| compound | space group | system | functional | mean atomic volume [Å^3/atom] | observed |
|---|---|---|---|---|---|
| Zn₆Te₅Se | I222 | - | MACE-MPA-0 (machine-learned potential) | 25.7 | - |
| α-cristobalite SiO₂ | - | - | mBEEF | 14.8 | volume = 14.36 Å³/atom (301 K, diffraction) |
| Cu₂Ga₄S₆IBr | P1 | under 3 GPa pressure | PBEsol | 20.7 | - |
| AuCoO2 | P63/mmc | -2.25% uniaxial strain along [0001] | MS-PBEl | 11.0 | - |
| GdAgSe₂ | I4₁md | - | PBEsol | 24.1 | - |
| In₂Pb | Fm3̄m | - | PBEsol | 31.4 | - |
| Lu₂IrCo | P4/mmm | - | r2SCAN | 18.3 | - |
| C3H3BrN2O3 | P21/m | +1% biaxial strain in the (001) plane | rVV10 | 11.9 | - |
| InAlCl₆ | C2 | ε_[100] = +1.5%, uniaxial | r²SCAN+D3(BJ) | 24.4 | - |
| PuPt₃ | Pm3̄m | - | SevenNet-l3i5 (machine-learned potential) | 17.8 | volume = 17.29 Å³/atom (diffraction) |
| Ru₄AuGa₅ | P4/mmm | - | r²SCAN+SOC | 14.0 | - |
| ZnCd₃TeSe₃ | R3m | - | LDA | 26.8 | - |
| Ce₂N₂Cl₅ | Cmmm | under 3 GPa pressure | MACE-MPA-0 (machine-learned potential) | 26.5 | - |
| Ag₂HgSnTe₄ | Pmm2 | - | PBEsol | 33.0 | - |
| TiCr₅Ge₂ | P4̄m2 | under 12 GPa pressure | PBEsol | 11.5 | - |
| BaCa₂NP | P4/mmm | - | TPSS | 24.8 | - |
| Rh4CuZnGa2 | P4/mmm | P4/mmm order with 67% unlike pairs | r2SCAN | 13.3 | - |
| Sn₆Te₅Se | C2/m | - | LDA | 29.7 | - |
| FeBiO₄ | I4₁md | - | PET-OMat-S (machine-learned potential) | 12.7 | - |
| Mn₄N | Pm3̄m | ε_[111] = -0.8%, uniaxial | MACE-MPA-0 (machine-learned potential) | 10.4 | unstrained Mn4N (Pm-3m): volume = 11.57 Å³/atom (diffraction) |
| WSSe | P3m1 | P3m1-type order, 20% pairs of dissimilar atoms | PET-MAD-S 1.6+D3(BJ) (machine-learned potential) | 19.1 | - |
| Cs3KAg2Sb2 | Pm | - | TPSS | 41.3 | - |
| In₂Sn₇ | P3̄1m | biaxially strained by +1% in the (0001) plane | PBEsol | 26.7 | - |
| TaIr8 | I4/mmm | - | SG4 | 14.4 | - |